When rhombohedral As2Te3 (+1.6% biaxial strain parallel to (0001), zero out-of-plane strain) is calculated with DFT-LDA (remark: without LO-TO splitting), the maximum zone-center phonon frequency (no LO-TO splitting) is 191 cm^-1. In the lab, unstrained As2Te3 (R-3m) shows a highest zone-centre phonon of 198.3 cm⁻¹ (powder, 295 K, Raman scattering).
We ran SCAN+rVV10 on Ga2Pd2Sc in P-3m1, #164 and found that its electronic density of states near the Fermi level (within about 0.2 eV) is 0.286 states/eV per atom.
We ran DFT (PBEsol) on TlSbBr6 in C2/m, #12 and found that its avg. 1NN shell distance (Br site) is 2.586 angstrom.
When In3Se in R-3m, #166 is calculated with PBEsol+D3(BJ), the electronic density of states near the Fermi level (within about 0.2 eV) is 0.379 states/eV per atom and the mean magnitude of the group velocity on the Fermi surface is 9.118 10⁵ m/s.
We ran HSE06 hybrid DFT on ε-Bi2O3 and found that its V/N is 19.2 Å^3/atom. In experiments on it, the volume is 17.62 Å³/atom (293 K, diffraction).
We ran PET-MAD-S 1.6 (machine-learned potential) on BaRaSe2 in R-3m, #166 and found that its V/N is 38.2 Å^3/atom.
We ran DFT (PBEsol) on YZrSnC in P63mc and found that its bulk modulus K is 110 GPa.
We ran DFT-LDA on NiPtNb2 in P4/mmm, #123 and found that its frequency of the lowest Γ-point optical mode (negative values denote imaginary frequencies) is 119.8 cm^-1.
When Ag2In2S3Se in C2 is calculated with r2SCAN meta-GGA, the E_form is -0.58 eV per atom.
We ran r2SCAN+D3(BJ) on Zr3Se4Te2 in P-3m1, #164 and found that its volumetric mass density is 5.707 g/cm³, its mean NN distance is 2.735 angstrom, its lattice constant a is 3.848 angstrom, its lattice parameter c is 19.16 angstrom and its mean Zr-site bond distance (CN = 6) is 2.761 angstrom.
We ran DFT (PBEsol) on RbAgF2 in R-3m (remark: doubtful) and found that its hole effective mass (harmonic mean over directions) is 4.286 mₑ.
When MnPbBr2I2 in C2/m, #12 is calculated with DD-PBE0, the calculated band-gap energy is 3.47 eV.
When Mn3Pb in Cmcm is calculated with r2SCAN meta-GGA (remark: doubtful), the frequency of the lowest Γ-point optical mode (negative values denote imaginary frequencies) is 68.99 cm^-1.
We ran DFT (PBEsol) on TiCu3 in P63/mmc and found that its electronic density of states near the Fermi level (within about 0.2 eV) is 0.973 states/eV per atom, its G_VRH is 39.94 GPa, its isotropic Young's modulus in the Voigt–Reuss–Hill (VRH) scheme is 110.4 GPa, its stiffness matrix element C11 is 195.6 GPa, its stiffness matrix element C12 is 158.6 GPa and its stiffness matrix element C13 is 104.0 GPa.
We ran DFT-LDA on ordered Mg0.2Zn0.2Cd0.6Te in P1, #1 and found that its calculated band-gap energy is 1.02 eV.
We ran HSE06 hybrid DFT on Sc2PBi in P63/mmc, #194 (at 2 GPa) and found that its electronic density of states near the Fermi level (within about 0.2 eV) is 0.290 states/eV per atom.
We ran r2SCAN meta-GGA on PdF3 in R-3c, #167 and found that its frequency of the lowest Γ-point optical mode (negative values denote imaginary frequencies) is 121.5 cm^-1.
When SnSiC in P-3m1, #164 (+3% strain applied along the [1-100] axis) is calculated with SevenNet-0 (machine-learned potential) (remark: without LO-TO splitting), the maximum zone-center phonon frequency (no LO-TO splitting) is 1215 cm^-1.
When SnPt2HfCa in I-4m2, #119 (using the CaTiPt2Sn cell parameters) is calculated with HSE06 hybrid DFT (remark: without LO-TO splitting), the maximum zone-center phonon frequency (no LO-TO splitting) is 212 cm^-1.
We ran DFT (PBEsol) on Li3NbSeTe3 in R3m (remark: doubtful: the gap is so narrow that the bands may be inverted) and found that its hole effective mass (harmonic mean over directions) is 0.266 mₑ.
When Al2MgTe4 in I422, #97 is calculated with PET-OMAD-S (machine-learned potential), the frequency of the lowest Γ-point optical mode (negative values denote imaginary frequencies) is -88.28 cm^-1.
When InNaCs2Br3Cl3 in Fmm2, #42 is calculated with DFT-LDA, the V/N is 29.7 Å^3/atom.
We ran DFT (PBEsol) on Pt2CoSi6 in P-3m1, #164 and found that its frequency of the lowest Γ-point optical mode (negative values denote imaginary frequencies) is 48.41 cm^-1, its e-ph resistivity at 300 K (I ∥ ab) is 12.20 μΩ-cm, its phonon contribution to the c-axis resistivity at 300 K is 17.36 μΩ-cm, its λ is 0.271 and its conduction-electron mean free path at 300 K is 15.02 nm.
When cubic diamond (C) (+2.4% strain applied along the [111] axis) is calculated with DFT (PBEsol), the ΔE vs. the undeformed cell is 11.39 meV/atom and the uniaxial stress (+ tensile, − compressive) is 26.93 GPa.
We ran rev-vdW-DF2 on InAgAu4 in C2/m, #12 and found that its electronic density of states near the Fermi level (within about 0.2 eV) is 0.319 states/eV per atom.
We ran r2SCAN+D3(BJ) on monoclinic As2Se3 (remark: without LO-TO splitting) and found that its maximum zone-center phonon frequency (no LO-TO splitting) is 284 cm^-1.
We ran rVV10 on PdGeS4 in P2/m, #10 and found that its frequency of the lowest Γ-point optical mode (negative values denote imaginary frequencies) is 117.5 cm^-1.
We ran MACE-MPA-0 (machine-learned potential) on IrRhZnGa in F-43m (-3% biaxial strain in the (110) plane) and found that its frequency of the lowest Γ-point optical mode (negative values denote imaginary frequencies) is 157.2 cm^-1.
We ran PBEsol+DMFT on VZrC in C2/m, #12 and found that its highest long-lived on-site d-electron moment in the paramagnetic (PM) phase is 0.226 μ_B, its largest equal-time local magnetic moment of any d shell is 1.807 μ_B and its quasiparticle mass enhancement 1/Z is 1.192.
We ran PET-OMAD-S (machine-learned potential) on Ag3AsO4 in P-43n, #218 and found that its V/N is 14.2 Å^3/atom. When it is measured, the volume is 14.31 Å³/atom (diffraction).
We ran rVV10 on AlBrI2 in P-1, #2 and found that its frequency of the lowest Γ-point optical mode (negative values denote imaginary frequencies) is 26.48 cm^-1.
We ran r2SCAN+D3(BJ) on AlInSi2S6 in Cm (+2.4% uniaxial strain along [100], other dimensions held) and found that its ΔE vs. the undeformed cell is 2.124 meV/atom and its uniaxial stress (+ tensile, − compressive) is 1.261 GPa.